Task: estimate the PET-OMat-S (machine-learned potential) result for AgIn2 in C2/m (remark: doubtful: it relaxed to a cell whose proportions differ from the given one's by over 8%).
Answer: volume 23 Å³/atom
As measured, AgIn2 (I4/mcm) has a volume of 22.17 Å³/atom (diffraction).

Task: estimate the DFT-PBEsol result for cubic BaO$_3$Zr.
Answer: volume 15 Å³/atom
Experiment gives BaO3Zr (Pm-3m) a volume of 14.73 Å³/atom (diffraction).

Task: estimate the MACE-MPA-0 (machine-learned potential) result for LaN$_2$OTa in Fmmm.
Answer: volume 13 Å³/atom

Task: estimate the r2SCAN+rVV10 result for Li$_2$O$_6$WZr in P4/m.
Answer: volume 12 Å³/atom

Task: estimate the rigid-ion Morse (force field) result for Mg$_2$O$_3$Zn in P$\bar{3}$m1 (-1.6% biaxial strain in the (0001) plane).
Answer: volume 9 Å³/atom

Q: What does PET-OMat-S (machine-learned potential) give for TaMoCSi in R3m (+1.6% biaxial strain in the (0001) plane)?
A: The volume is 14 Å³/atom.

Q: What does RPBE give for AgMo in Cmmm?
A: The volume is 17 Å³/atom.

Task: estimate the PET-OMat-S (machine-learned potential) result for Ca3Ag3P2Bi in P-6.
Answer: volume 23 Å³/atom

Task: estimate the DFT-PBE result for GeHfO$_8$Si$_2$ in Pmmm (+3.6% uniaxial strain along [100]).
Answer: volume 10 Å³/atom

Task: estimate the DFT-PBE result for NiSi2 in Fm-3m (at 8 GPa).
Answer: volume 13 Å³/atom
Experimentally, NiSi2 (Fm-3m) at ambient pressure has a volume of 13.17 Å³/atom (diffraction).

Q: What does CHGNet 0.3.0 (machine-learned potential) give for θ-Al$_2$O$_3$ (-0.8% biaxial strain in the (001) plane)?
A: The volume is 10 Å³/atom.
Experiment gives unstrained Al2O3 (C2/m) a volume of 9.37 Å³/atom (diffraction).

Q: What does DFT-PBEsol give for cubic Laves phase LaAl2 in Fd-3m?
A: The volume is 22 Å³/atom.

Task: estimate the vdW-DF-cx result for Ag$_2$HfO$_4$Sn in Cm.
Answer: volume 13 Å³/atom

Q: What does PET-OMat-S (machine-learned potential) give for GeN$_4$SnZn$_2$ in Pc (+1% uniaxial strain along [100])?
A: The volume is 13 Å³/atom.

Q: What does EAM (force field) give for fcc Pd?
A: The volume is 15 Å³/atom.
Experimentally, it has a volume of 14.71 Å³/atom (diffraction).

Q: What does PET-OMAD-S (machine-learned potential) give for Si$_3$Sn in C2/m?
A: The volume is 23 Å³/atom.